Computed values

formula & symmetry & case & observed & theory & result \\
\hline
C2 K2 Pd1 & P$\bar{3}$m1, #164 & neutral C vacancy ($\mathrm{V_{C}}$), periodic cell with 30 atoms & C2 K2 Pd1 (P-3m1): optical gap = 2.55 eV (at the absorption edge's inflection point, at an unstated temperature, by diffuse reflectance, on a powder) & PBE0@PBE & calculated widest gap near the Fermi level 2.510 eV; calculated gap between filled and empty levels 2.510 eV; net spin moment of the cell 2 μB; largest spin moment on one atom 0.383 μB \\
Sb2 Sn1 Te4 & R$\bar{3}$m, #166 & - & - & HSE06 hybrid DFT & calculated widest gap near the Fermi level 0.478 eV; calculated gap between filled and empty levels 0.478 eV \\
In2Ga3Al2As7 & P1 & - & - & HSE06 hybrid DFT & calculated widest gap near the Fermi level 1.339 eV; calculated gap between filled and empty levels 1.339 eV \\
Se & P3121 & S substituting for Se, 1 in 27 & undoped Se (hexagonal selenium, P3121): band gap = 1.8 eV (quoted experimental value) & HSE06 hybrid DFT & calculated widest gap near the Fermi level 1.121 eV; calculated gap between filled and empty levels 1.121 eV \\